Calculated properties

Crystal  Space group  experiment  Method  Calculated bandgap [eV]
Co(H2PO2)Cl·H2O  Pbca  -  r2SCAN  1.83
NaLiAs2S4  P1  -  HSE06  2.09
monoclinic Ag2GeHgSe2Te2  C2  -  r2SCAN+rVV10  0.21
trigonal Ba24O72Pt3Ti20Zr  P3m1  -  HSE06  3.51
Mg16ZrSn15P32  I-4  -  r2SCANh  2.15
Ga2ZrO5  Cmcm  -  HSE06  5.28
monoclinic CrPSe3  C2/m  -  HSE06  0.48
tetragonal LaLiSb2  P4/nmm  -  r2SCAN  0.00
tetragonal Be16CdSe32Zn15  I-4  -  B3LYP  3.66
hexagonal MoSe16W7  P-6m2  -  G0W0 with spin-orbit coupling  1.33
orthorhombic Mg2O3Zn  Cmc21  -  HSE06  4.29
tetragonal Ca2Cl5Cs3I2  I4/mmm  -  r2SCAN  5.03
orthorhombic AlLu3O6  Cmc21  -  HSE06  5.79
AgAsS  Pnma  -  DD-r2SCANH with spin-orbit coupling  0.50
wurtzite-derived Mg2N3P  -  band gap 5.3 eV (powder, N K-edge X-ray emission and absorption spectroscopy)  HSE06  5.10
Ga11RuSe30  P1  -  r2SCAN+rVV10  0.65